## LiNSn [#186], on the lattice of LiGeN
HSE results
average nearest-neighbor distance ⟨dNN⟩: 2.052 Å
⟨dNN⟩ (Sn site, 3-fold coordination): 2.098 Å

## Mn3S8Ta [#166]
HSE results
calculated Eg: 0.00 eV

## barium thioaluminate (BaAl2S4) [#97]
LDA results
calculated direct band gap: 3.578 eV
experiment: BaAl2S4 (cubic, Pa-3): band gap = 4.1 eV

## HfNbNi [#46]
GGA-PBEsol results
DOS within ~0.2 eV of EF: 1.001 states/eV per atom
Voigt–Reuss–Hill shear modulus: 47.53 GPa
Young's modulus (Voigt–Reuss–Hill average): 130.7 GPa
Drude plasma energy ħω_p averaged over directions: 3.550 eV
orientation-averaged ρλ product: 12.03 10⁻¹⁶ Ω m²
νH: 0.375

## Ba2CaSi6 [#148]
r²SCAN results
DOS within ~0.4 eV of EF: 0.201 states/eV per atom
mixing enthalpy with respect to P-3m1 BaSi2 and P-3m1 CaSi2: 16.21 meV per atom

## lead metaniobate (PbNb2O6) [#12], +1.5% biaxial strain in the (001) plane
MACE-MPA-0 (machine-learned potential) results
E_strain: 3.646 meV per atom
average in-plane stress (tensile positive): 2.523 GPa

## AlW4 [#87]
GGA-PBEsol results
volume per atom: 15.5 Å³ per atom

## Br4SSeSr4 [#12]
rVV10 results
volume per atom: 33.4 Å³ per atom

## NbIrCo [P63/mmc], +2.4% uniaxial strain along [11-20]
PET-OMat-S (machine-learned potential) results
remark: without LO-TO splitting
top zone-centre optical mode: 230 cm⁻¹

## K2SBr6 [Fm-3m]
LDA results
calculated Eg: 1.28 eV

## dicobalt carbide (Co2C) [#58], +2.4% uniaxial strain along [100], other dimensions held
HSE results
remark: without LO-TO splitting
top zone-centre optical mode: 649 cm⁻¹

## SnTaZr [#129]
PET-MAD-S 1.6 (machine-learned potential) results
volume per atom: 21.2 Å³ per atom

## In4GaN5 [R3m]
r²SCAN results
remark: without LO-TO splitting
top zone-centre optical mode: 669 cm⁻¹

## ordered Mg0.75Cd0.25O [#47], -0.75% uniaxial strain along [100]
LDA (VWN) results
calculated direct band gap: 2.681 eV

## CuIn3La [#107]
PET-MAD-S 1.6 (machine-learned potential) results
lowest optical phonon frequency at Γ (imaginary shown as negative): 55.85 cm⁻¹

## vacancy-ordered double perovskite rubidium hexachlorostannate, +2% uniaxial strain along [001], other dimensions held
RS-DDH results
calculated direct band gap: 5.508 eV
experiment: unstrained Rb2SnCl6 (Fm-3m): optical gap = 4.42 eV (powder, diffuse reflectance)

## In2GaTe2Se [P-3m1], +3% biaxial strain in the (11-20) plane
HSE results
calculated Eg: 0.00 eV

## Sr2SnI6 [C2/m]
HSE06+D3(BJ) results
calculated direct band gap: 3.125 eV
hole conductivity effective mass (directional harmonic mean): 0.860 m_e
Voigt–Reuss–Hill shear modulus: 7.01 GPa
Young's modulus (Voigt–Reuss–Hill average): 18.27 GPa
νH: 0.304

## BiTl [#123]
GGA-PBEsol results
volume per atom: 30.0 Å³ per atom

## magnesium niobate (MgNb2O6) [#38]
GGA-PBEsol results
formation energy per atom: -2.62 eV/atom
experiment: MgNb2O6 (Pbcn): formation enthalpy = -2576 kJ/mol (powder, DSC heat of reaction of MgO with Nb2O5)

## AgCuHfNi [#47]
PET-OMat-S (machine-learned potential) results
lowest optical phonon frequency at Γ (imaginary shown as negative): -59.93 cm⁻¹

## lanthanum scandate (LaScO3) [#187]
r²SCAN+D3(BJ) results
static εr: 15.8
experiment: LaScO3 (Pnma): static permittivity = 30 (298 K)

## gallium arsenate (GaAsO4) [#141]
r²SCAN results
remark: without LO-TO splitting
top zone-centre optical mode: 925 cm⁻¹

## Ca2NaOP [#123]
SOGGA results
remark: doubtful
static εr: 27.1

## cubic diamond (carbon), +1.5% biaxial strain in the (110) plane
LDA results
calculated Eg: 3.94 eV
experiment: unstrained C (diamond, Fd-3m): band gap = 5.4 eV (298 K)

## LuRb2S4Sc [#10]
mBEEF results
remark: doubtful
CBM effective mass: 0.77 m_e

## AgAuInPd [#119], -3.6% biaxial strain in the (100) plane, other dimensions held
GGA-PBEsol results
DOS within ~0.2 eV of EF: 0.361 states/eV per atom
⟨vF⟩: 9.379 10⁵ m/s
E_strain: 46.46 meV per atom
average in-plane stress (tensile positive): -13.75 GPa

## FK2O2Rh [#164]
PET-OMat-S (machine-learned potential) results
remark: without LO-TO splitting
top zone-centre optical mode: 487 cm⁻¹

## BeS2Zn [#115]
PET-MAD-S 1.6 (machine-learned potential) results
Voigt–Reuss–Hill shear modulus: 48.13 GPa
Young's modulus (Voigt–Reuss–Hill average): 121.1 GPa
energy relative to the I-42d phase: 18.93 meV per atom
νH: 0.258
polycrystalline P-wave velocity: 6.591 km/s
speed of sound (shear waves, polycrystal): 3.763 km/s

## B2FeRuSr [#119]
GGA-PBEsol results
bulk modulus B: 65 GPa

## Al7Bi2P3Sb2 [#160]
r²SCAN results
theoretical density: 4.292 g/cm³
average nearest-neighbor distance ⟨dNN⟩: 2.504 Å
a-axis lattice constant: 4.185 Å
lattice constant c: 72.19 Å
⟨dNN⟩ (Al site, 4-fold coordination): 2.572 Å

## Al2As4In5P3 [#160]
HSE results
calculated Eg: 1.07 eV